crystal & space group & system & theory & remark & B0 [GPa] & lab value \\
\hline
fluorite-type LaH₂ & Fm3̄m, cubic & - & LDA & - & 70 & bulk modulus = 66.7 GPa (at room temperature, by high-pressure x-ray diffraction) \\
Be8HfNb3 & Fmmm & - & PET-MAD-S 1.6 (machine-learned potential) & - & 140 & - \\
BaSb & C2/m, monoclinic & - & GGA-PBEsol & - & 31 & - \\
CuAu-I ordered GaInAs₂ & - & - & GGA-PBEsol & - & 61 & - \\
NiCaSi₂ & Cmmm, orthorhombic & - & GGA-PBEsol & - & 103 & - \\
In4GaP4Sb & Imm2 & - & MACE-MPA-0 (machine-learned potential) & - & 60 & - \\
Fe2Pt2CuNi2 & C2/m & - & PET-OMat-S (machine-learned potential) & - & 64 & - \\
Co₅Ti & F4̄3m, cubic & same cell size and shape as HfCo₅ & GGA-PBEsol & doubtful & 169 & - \\
Fe7AlN2 & P4/mmm & - & PET-OMat-S (machine-learned potential) & - & 138 & - \\
PbGe11Si2 & R3m & - & PET-OMat-S (machine-learned potential) & - & 54 & - \\
PdMg₂ & Fm3̄m, cubic & - & EAM (force field) & - & 46 & - \\
Ni₅B₂ & Cmmm, orthorhombic & - & GGA-PBEsol & - & 240 & - \\